silicon dioxide (C2/c, no. 15) by non-SCC DFTB (tight binding) -> volume 13.9 Å3/atom; vs measured: volume 17.22 Å³/atom (diffraction)
Cu6ZnGe (P-6m2, no. 187), uniaxially strained by +2% along [0001] by DFT (PBEsol) -> strain averaged over the two transverse directions -0.490 %
GaSc2BN4 (Pm, no. 6) by DFT (PBE) -> electron effective mass 0.82 m0
CoPd (P-6m2), -1.2% uniaxial strain along [11-20] by DFT-LDA -> magnetization M 1.08 μB/atom; vs measured: unstrained CoPd (Fm-3m): saturation moment per atom 1.16 μB (extrapolated to 0 K and infinite field, magnetic induction)
CdZnSSe (P3m1), +2.4% uniaxial strain along [0001] by Stillinger-Weber (force field) -> volume 23.9 Å3/atom
GeSi2N4 (Pm, no. 6), at 1.5 GPa by HSE06@PBE -> calculated Eg^dir 5.458 eV
GeSi7 (R3m, no. 160), biaxially strained by -1.5% in the (0001) plane by DFT (PBEsol) -> length of lattice vector a 3.805 angstrom, unit-cell edge length c 38.07 angstrom, crystal density 2.810 g cm⁻³, mean NN distance 2.341 angstrom, shortest center-to-vertex distance in the Ge coordination polyhedron 2.355 angstrom, distance from germanium to the furthest atom in its first coordination sphere 2.395 angstrom
Ta2Mo4CN5 (P3m1, no. 156), biaxially strained by -1% in the (0001) plane by DFT (PBE) -> length of lattice vector a 2.868 angstrom, unit-cell edge length c 17.36 angstrom, crystal density 11.12 g cm⁻³, mean NN distance 2.185 angstrom, shortest center-to-vertex distance in the Ta coordination polyhedron 2.206 angstrom, distance from tantalum to the furthest atom in its first coordination sphere 2.234 angstrom
Hf2ZrSiO8 (I-4m2), +0.75% biaxial strain in the (001) plane by DFT (PBEsol) -> volume 12.1 Å3/atom
WSi3O8 (C2, no. 5), uniaxially strained by -1% along [001] by DFT (PBEsol) -> volume 16.3 Å3/atom
HfZrO4 (Pmmn) by GW (G0W0 from PBEsol) -> calculated Eg^dir 5.972 eV
silicon (Pm-3m, no. 221), at 10 GPa by DFT (PBE) -> compression modulus 143 GPa; vs measured: Si (cubic diamond, Fd-3m) at ambient pressure: bulk modulus 98 GPa (298 K)
KAlCrO4 (Imm2, no. 44) by r2SCAN meta-GGA -> magnetization M 0.28 μB/atom
HfSSe (P3m1, no. 156), uniaxially strained by +3% along [0001] by GW (G0W0 from PBE) -> calculated Eg^dir 2.421 eV
HfZrNbN3 (I4mm), +2% biaxial strain in the (001) plane by DFT (PBEsol) -> strain component in the direction normal to (001) -0.697 %
GeBi2Te4, sheet by DFT (PBE) -> length of lattice vector a 4.336 angstrom, mean NN distance 3.037 angstrom, thickness excluding van der Waals radii 11.33 angstrom, shortest center-to-vertex distance in the Ge coordination polyhedron 2.856 angstrom, distance from germanium to the furthest atom in its first coordination sphere 2.856 angstrom